When Ti3Mo2Cu (space group P4/mmm) is calculated with PET-OMat-S (machine-learned potential), the lowest optical phonon at the zone centre (negative if imaginary) is 49.68 cm⁻¹.
We ran PBEsol on KNaLiAs (space group R3m) and found that its shear modulus (Hill average) is 11.23 GPa, its Young's modulus (Hill average) is 27.49 GPa, its elastic constant C11 is 48.72 GPa, its elastic constant C12 is 10.44 GPa, its elastic constant C13 is 5.17 GPa and its elastic constant C33 is 22.34 GPa.
We ran HSE06 on scheelite scandium orthovanadate ((110) in-plane biaxial strain of -2%) and found that its computed smallest direct gap is 3.671 eV. In the lab, unstrained ScVO4 (I41/amd) shows an optical gap of 3.49 eV (77 K, lowest band of the luminescence excitation spectrum).
When Ta2Co3Ni (space group R-3m) is calculated with PBEsol+SOC, the density of states within about 0.4 eV of the Fermi level is 1.364 states/eV per atom.
We ran PBEsol on Ti2Pt2GeSi (space group R3m) and found that its mean electron effective mass is 0.54 m_e.
We ran vdW-DF3-opt1 on In2AlP2As (space group Cm) and found that its hole mass (harmonic mean over directions) is 0.141 m_e.
We ran BEEF-vdW on NbNiSi (space group Imma) and found that its density of states within about 0.2 eV of the Fermi level is 0.705 states/eV per atom.
We ran BLYP on TiPtCu2 (space group P4/mmm) and found that its lowest optical phonon at the zone centre (negative if imaginary) is 73.23 cm⁻¹.
When LuBS3 (space group C2/m) is calculated with r2SCAN (remark: doubtful: two programs disagree under PBEsol), the mean electron effective mass is 0.91 m_e.
We ran HISS+SOC on PdSnTe (space group F-43m) and found that its computed band gap is 0.00 eV.
We ran PBEsol on Ge5S4Te (space group R-3m) and found that its bulk modulus is 68 GPa.
When bcc elemental tantalum (under +4.5% shear between [110] and [001]) is calculated with HSE12s, the density of states within about 0.2 eV of the Fermi level is 1.140 states/eV per atom and the mean Fermi velocity is 6.636 10⁵ m/s.
We ran PET-OMAD-S (machine-learned potential) on Sc2RuPt (space group P4/mmm) (remark: without LO-TO splitting) and found that its highest zone-center phonon frequency is 336 cm-1.
We ran rev-vdW-DF2 on HgGaI (space group P3m1) and found that its computed smallest direct gap is 1.607 eV.
We ran MEAM (force field) on FeCo4Mn (space group P6/mmm) (+2.4% axial strain along [0001] at fixed cross-section) and found that its energy relative to the unstrained cell is 6.149 meV/atom and its uniaxial stress, positive in tension is 6.978 GPa.
When magnesium monoxide (+1.6% uniaxial strain parallel to [110]) is calculated with PBE0, the computed band gap is 7.05 eV. In the lab, unstrained MgO (rock-salt, Fm-3m) shows a band gap of 8.0 eV (approximate value).
When CuRhF4 (space group Cmmm) is calculated with r²SCAN+D3(BJ), the lowest optical phonon at the zone centre (negative if imaginary) is -59.69 cm⁻¹.
We ran HSE06+D3(BJ) on AsSeCl (space group C2/m) and found that its volume is 23.6 Å³/atom.
When TaGe2 (space group I4/mmm) is calculated with BEEF-vdW, the volume is 16.5 Å³/atom. In the lab, TaGe2 (P6222) shows a volume of 15.79 Å³/atom (diffraction).
When FeAuF6 (space group R-3) is calculated with HSE06, the formation energy is -1.75 eV/atom.
We ran HSE12 on BiSb3In4O12 (space group Pm) and found that its hole mass (harmonic mean over directions) is 2.690 m_e and its energy of mixing from BiInO3 and SbInO3 in the Pnma structure is 3.538 meV/atom.
When chromatite (calcium chromate(VI)) is calculated with mBEEF (remark: doubtful: it includes the strain energy of another functional's geometry), the formation energy is -2.50 eV/atom. Experimentally, it has a formation enthalpy of -1379 kJ/mol (298.15 K).
When BaCaIrAgN (space group Imma) is calculated with r2SCAN, the volume is 22.4 Å³/atom.
We ran r2SCAN on Fr2Rb2Ag4Te3Se (space group Cm) and found that its mean distance from Te to its 3 nearest neighbours is 2.779 Å and its mean distance from Se to its 3 nearest neighbours is 2.695 Å.